Simulation summary

According to GW (G0W0 from r2SCAN), BaSbSe2F [P2_1/c] has a calculated band-gap energy of 2.35 eV.

According to OFR2, Mo2Au [I4/mmm] has a calculated band-gap energy of 0.00 eV.

At the HSE06 level, Ti4AuAl3 [P4/mmm] (in the Ti4AuIn3 lattice) shows a calculated band-gap energy of 0.00 eV.

At the SCAN level, Cd2B2SiO7 [P-421m] shows a calculated band-gap energy of 3.64 eV.

According to HSE06, ordered Cd0.5Hg0.5Se0.25Te0.75 [Cm] has a calculated band-gap energy of 0.36 eV.

According to SOGGA11, CoPt3 [C2/m] (↑↑↓↓) has a calculated band-gap energy of 0.00 eV.

According to HSE06, ordered Ba0.5Sr0.5Tl2O2 [P2/m] has a calculated band-gap energy of 2.02 eV.

According to rSCAN, face-centered cubic Ta has a calculated band-gap energy of 0.00 eV. In experiments on Ta (Im-3m), the band gap is 0 eV (a metal, no gap).

According to BEEF-vdW, Hf3PtS4Te4 [R3m] (on the lattice of Re3PtS4Te4) has a calculated band-gap energy of 0.00 eV.

At the HSE06 level, Rh4Ga3Ge [R3] (on the lattice of Co4Ga3Ge) shows a calculated band-gap energy of 0.00 eV.

At the HSE06 level, ordered Ti4Sn0.5Ge0.5N2O [Imm2] ((001) plane strained biaxially by -3.6%, remaining dimensions unchanged) shows a calculated band-gap energy of 0.00 eV.

At the HSE06 level, SnGe2SeTe2 [I4/mmm] shows a calculated band-gap energy of 0.34 eV.

According to vdW-DF, Zn3SSeTe [Imm2] (uniaxial strain ∥ [010]: +3%) has a calculated band-gap energy of 1.30 eV.

At the LDA level, ZnIn2SnO6 [R3] shows a calculated band-gap energy of 1.24 eV.

At the r2SCAN+rVV10 level, InPbSb [P63mc] (on the lattice of InSnSb) shows a calculated band-gap energy of 0.00 eV.

According to PBEsol, CdGePAs [Cc] has a calculated band-gap energy of 0.23 eV.

At the B3PW91 level, B2PN [Cmm2] (Pmm2 ordered phase, 67% dissimilar pairs) shows a calculated band-gap energy of 1.84 eV.

According to LDA, Fe7Pd2 [P-3m1] has a calculated band-gap energy of 0.00 eV.

According to rev-vdW-DF2, ordered Zr0.5Ti0.5Se2 [P2/m] has a calculated band-gap energy of 0.00 eV.

At the r2SCAN+D3(BJ) level, CuO2 [P4_2/mnm] shows a calculated band-gap energy of 0.00 eV.

At the LDA level, Co6LiZnGa4 [I4/mmm] shows a calculated band-gap energy of 0.00 eV.

At the LDA level, CoPb8 [P-62m] shows a calculated band-gap energy of 0.00 eV.

According to PBEsol, CdBe3S3Se [Pmm2] has a calculated band-gap energy of 2.46 eV.

At the r²SCAN level, Cd2BiPO6 [Cmc21] shows a calculated band-gap energy of 3.10 eV.

At the BLYP level, MgCd3Se3Te [Amm2] shows a calculated band-gap energy of 0.51 eV.

According to GW (G0W0 from HSE06), Pb2MoO5 [I4mm] has a calculated band-gap energy of 4.31 eV. Experiment gives Pb2MoO5 (C2/m) a band gap of 4.25 eV (single crystal, optical absorption edge).

At the r²SCAN level, tetragonal Sr2NiWO6 (uniaxial strain ∥ [001]: +2%) shows a calculated band-gap energy of 2.17 eV. In experiments on Sr2NiWO6 (I4/m), the optical gap is 3.17 eV (from a Tauc plot for direct transitions, at room temperature, by diffuse reflectance, on a powder).

According to HSEsol, Sc2TaCo [Imm2] (under biaxial strain of +1% in the (010) plane) has a calculated band-gap energy of 0.00 eV.

At the HSE06 level, Sb2STe2 [R-3m] shows a calculated band-gap energy of 0.42 eV.

At the HSE06 level, LaPt2SbAs [P4/nmm] shows a calculated band-gap energy of 0.00 eV.

According to HSE06, KRb2Ag3O6 [C2/m] has a calculated band-gap energy of 2.27 eV.

At the HSE06 level, K4Co7O16 [P2_1] (remark: doubtful: the cell isn't fully relaxed) shows a calculated band-gap energy of 1.44 eV.